Simulation summary

Formula, Symmetry, System, lab value, Method, Result
sodium hydride, "Fm-3m, #225", -0.75% biaxial strain in the (001) plane, unstrained NaH (Fm-3m): volume = 14.53 Å³/atom (diffraction), PET-OMAD-S (machine-learned potential), volume 13.6 Å³/atom
Si4CSn3, Pm, +0.8% uniaxial strain along [100], -, r2SCAN meta-GGA, "density of states within about 0.2 eV of the Fermi level 0.189 states/eV per atom; energy relative to the unstrained cell 0.444 meV/atom; uniaxial stress, positive in tension 0.785 GPa"